Within DFT (PBEsol), Mo4HgPb (C2/m, #12) (pressure: 12 GPa) is found to have a lattice constant a of 9.730 Å, a lattice constant b of 3.273 Å, a lattice constant c of 6.512 Å, a density of 13.45 g/cm³, a mean distance to the nearest neighbour of 2.695 Å and a shortest distance from Hg to its first shell of neighbours of 2.839 Å. Within DFT (PBEsol), Cs2PtC2 (P-3m1, #164) (uniaxially strained by +3% along [0001]) is found to have a lattice constant a of 5.568 Å, a lattice constant c of 5.354 Å, a density of 5.601 g/cm³, a mean distance to the nearest neighbour of 2.230 Å, a shortest distance from Cs to its first shell of neighbours of 3.273 Å and a longest distance from Cs to its first shell of neighbours of 3.734 Å. When unstrained Cs2PtC2 (P-3m1) is measured, a = 5.63, c = 5.229 Å (diffraction). SbBN2 (P-3m1, #164) (uniaxially strained by +3% along [0001]) was studied in rev-vdW-DF2, where its lattice constant a equals 2.861 Å, its lattice constant c equals 16.32 Å, its density equals 4.611 g/cm³, its mean distance to the nearest neighbour equals 1.843 Å, its shortest distance from B to its first shell of neighbours equals 1.652 Å and its longest distance from B to its first shell of neighbours equals 1.652 Å. trigonal tellurium (P3_221, #154) (uniaxially strained by +2.4% along [0001]) was studied in DFT (PBE), where its lattice constant a equals 4.456 Å, its lattice constant c equals 6.114 Å, its density equals 6.045 g/cm³, its mean distance to the nearest neighbour equals 2.901 Å, its shortest distance from Te to its first shell of neighbours equals 2.901 Å and its longest distance from Te to its first shell of neighbours equals 2.901 Å. In experiments on unstrained Te (A8, P3121), a = 4.45, c = 5.88 Å. In experiments on unstrained Te (hexagonal chains, P3121), the density is 6.25 g/cm³ (298 K). Within DFT (PBEsol), Ag2NiGeO4 (Pmm2, #25) (ε_biax = -2% in the (001) plane) is found to have a lattice constant a of 2.789 Å, a lattice constant b of 3.688 Å, a lattice constant c of 8.974 Å, a density of 7.394 g/cm³, a mean distance to the nearest neighbour of 1.997 Å and a shortest distance from O to its first shell of neighbours of 1.833 Å. Within DFT (PBEsol), MnFe2Pt3Ni6 (Pmm2, #25) is found to have a lattice constant a of 3.633 Å, a lattice constant b of 3.637 Å, a lattice constant c of 10.93 Å, a density of 12.70 g/cm³, a mean distance to the nearest neighbour of 2.555 Å and a shortest distance from Mn to its first shell of neighbours of 2.570 Å. AgMg2OH3 (P4/mmm, #123) was studied in DFT (PBEsol), where its lattice constant a equals 4.025 Å, its lattice constant c equals 4.844 Å, its density equals 3.714 g/cm³ and its mean distance to the nearest neighbour equals 2.012 Å. Within DFT (r2SCAN), MgZnSiO4 (Imma, #74) (uniaxially strained by +1.2% along [010]) is found to have a lattice constant a of 5.683 Å, a lattice constant b of 5.844 Å, a lattice constant c of 8.060 Å, a density of 4.510 g/cm³, a mean distance to the nearest neighbour of 1.779 Å and a shortest distance from Mg to its first shell of neighbours of 2.067 Å.